DFT results

According to PBE+D3(BJ), SbNbTe4 (space group No. 187) has a density ρ of 7.321 g/cm^3, a mean nearest-neighbour (NN) spacing of 2.912 angstrom, a cell length a of 3.711 angstrom, a length of lattice vector c of 13.79 angstrom and an average nearest-neighbor distance at the 3-coordinate Te site of 2.912 angstrom.
At the PBE level, ZrMoN2 (space group No. 164) shows a cell length a of 2.971 angstrom, a length of lattice vector c of 5.854 angstrom, a density ρ of 7.987 g/cm^3 and a mean nearest-neighbour (NN) spacing of 2.229 angstrom.
According to PBEsol, alpha-quartz SiO2 (space group No. 154) (+2% (0001) biaxial strain) (remark: without LO-TO splitting) has a highest optical phonon frequency at Γ of 1147 1/cm. As measured, unstrained SiO2 (P3221) has a highest zone-centre phonon of 1157 cm⁻¹ (1.5 K, infrared reflectivity fit).
At the SevenNet-0 (machine-learned potential) level, fluorite-type AuIn2 shows a V/N of 25.0 A^3/atom. As measured, it has a volume of 22.91 Å³/atom (diffraction).
At the r²SCAN level, Na2CaZrO4 (space group P1) (remark: doubtful: it includes the strain energy of another functional's geometry) shows a ΔE vs. C2/m order of 9.834 meV/atom.
At the LDA level, YSc2In3N6 (space group No. 99) (P4mm ordered phase, 0% dissimilar pairs) (remark: doubtful: it includes the strain energy of another functional's geometry) shows an E − E(P4mm order, 40% unlike pairs) of -9.638 meV/atom.
According to LDA (VWN), δ′-NbN (space group No. 194) has a density of states N(E) averaged over approximately EF ± 0.2 eV of 0.201 states/eV per atom and a mean carrier speed at the Fermi energy of 4.783 10⁵ m/s.
According to PBE, D022 NbAl3 (space group No. 139) has a V/N of 16.0 A^3/atom.
According to LDA, ahrensite (Fe2SiO4) has a density of states N(E) averaged over approximately EF ± 0.4 eV of 0.399 states/eV per atom, a near-EF spin polarization of -99.94 % and a largest local magnetic moment (spin contribution) of 3.654 μB. In the lab, Fe2SiO4 (olivine, Pnma) shows an ordered moment of 3.9 μB (for Fe, Fe II site, neutron diffraction).
At the PBEsol level, RuCo2NiSi8 (space group No. 123) shows a V/N of 13.2 A^3/atom.
At the PBE level, NiFe (space group No. 99) (-0.5% (001) biaxial strain) shows a density of states N(E) averaged over approximately EF ± 0.2 eV of 0.744 states/eV per atom, a near-EF spin polarization of -45.01 %, a largest local magnetic moment (spin contribution) of 2.642 μB, an E_strained − E_unstrained of 0.500 meV/atom and an average of the two in-plane principal stresses (tension taken as positive) of -1.195 GPa. Measurements on unstrained NiFe (alloy, Fm-3m) find an ordered moment of 2.6 μB (for Fe, neutron diffuse scattering).
According to PBE+rVV10L, HTT La2NiO4 (2 GPa) has a magnetic moment of 0.16 Bohr magnetons per atom.
At the PBE+D3(BJ) level, AlB6P7 (space group No. 42) shows a V/N of 16.3 A^3/atom.
At the PBE+D3(BJ) level, MgZnCl4 (space group C2/m) (+2.4% biaxial strain in the (100) plane) shows an electron effective mass of 0.46 m_e.
At the HSE03 level, BaSiO2S (space group No. 123) (10 GPa) shows a calculated electronic band gap of 0.00 eV.
At the PBEsol level, VNbO4 (space group Pmma) (spins ferromagnetic) shows a cell length a of 3.894 angstrom, a lattice parameter b of 6.130 angstrom, a length of lattice vector c of 8.837 angstrom, a density ρ of 3.272 g/cm^3 and a mean nearest-neighbour (NN) spacing of 1.858 angstrom.